First-principles data

| formula | symmetry | system | expt. | method | remark | result |
|---|---|---|---|---|---|---|
| LaSH | P-6m2, No. 187 | at p = 9 GPa | - | hybrid DFT (HSE06) | - | calculated smallest direct gap 3.266 eV; hole mass (harmonic mean over directions) 0.363 m_e |
| CsCl-type RhAl | - | (110) plane strained biaxially by +1% | - | HSEsol | - | density of states within about 0.2 eV of the Fermi level 0.176 states/eV per atom; mean Fermi velocity 8.086 10⁵ m/s |
| ordered BaS₀.₂₅Se₀.₇₅ | Cmmm, No. 65 | - | - | DFT (LDA) | - | formation energy -2.1 eV per atom |
| SnPtS₃Se | Pm, No. 6 | - | - | DFT (r2SCAN) | doubtful: it includes the strain energy of another functional's geometry | formation energy -0.5 eV per atom |
| Nb₂Sn | I4/mmm, No. 139 | - | - | PET-MAD-S 1.6 (machine-learned potential) | - | lowest optical phonon at the zone centre (negative if imaginary) 150.4 cm⁻¹ |
| YPd5Al2 | I4/mmm | at 5 GPa | - | BEEF-vdW | - | calculated band gap 0.0 eV |
| Cd4GeSiO8 | P2/m | on the lattice of Cd4SnSiO8 | - | DFT (r2SCAN) | - | mean electron effective mass 0.18 electron masses |
| YCuTe₂ | P-3m1, No. 164 | - | - | TASK | - | mean electron effective mass 0.44 electron masses |
| Ag₂HgPbS₂Te₂ | Aem2, No. 39 | in the unit cell of Ag₂HgGeS₂Te₂ | - | hybrid DFT (HSE06) | - | onset of strong absorption (10 per μm) 0.940 eV; reflectance at 589 nm 28.67 %; refractive index at 589 nm 2.559; extinction coefficient at 589 nm 1.298; refractive index at 193 nm 1.885; extinction coefficient at 193 nm 1.896 |
| Ni | Fm-3m | +0.5% biaxial strain in the (110) plane | unstrained Ni (Fm-3m): saturation moment per atom = 0.6 μB (bulk) | DFT (LDA) | - | net magnetic moment 0.6 μB per atom |
| Zr₃Au₂ | I4/mmm, No. 139 | - | - | DFT-PBEsol | - | formation energy -0.4 eV per atom |
| Co₂Ag₂Cu₃ | I4mm, No. 107 | - | - | EAM (force field) | - | shear modulus (Hill average) 39.76 GPa; Young's modulus (Hill average) 108.1 GPa; elastic constant C11 184.7 GPa; elastic constant C12 76.20 GPa; elastic constant C13 118.8 GPa; elastic constant C33 164.0 GPa |
| AgCuBi | I4/mmm, No. 139 | +1.2% strain applied along the [100] axis | - | DFT (LDA) | - | calculated band gap 0.0 eV |
| trigonal BaSi₂ | P-3m1, No. 164 | - | a = 4.047, c = 5.33 Å (experimental value quoted from Evers), density = 4.26 g/cm³ (high-pressure form, EuGe2 type) | DFT (r2SCAN) | - | lattice constant a 4.053 Å; lattice constant c 5.376 Å; density 4.200 g/cm³; mean distance to the nearest neighbour 2.730 Å; shortest distance from Ba to its first shell of neighbours 3.313 Å; longest distance from Ba to its first shell of neighbours 3.313 Å |
| Mg₃Pd₄Ga₂ | P-3m1, No. 164 | (0001) plane strained biaxially by -2.4% | - | HSE12 | doubtful | energy relative to the unstrained cell 14.20 meV/atom |
| La₂SiBr₂ | P-3m1, No. 164 | - | - | r2SCAN+D3(BJ) | - | mean electron effective mass 0.35 electron masses |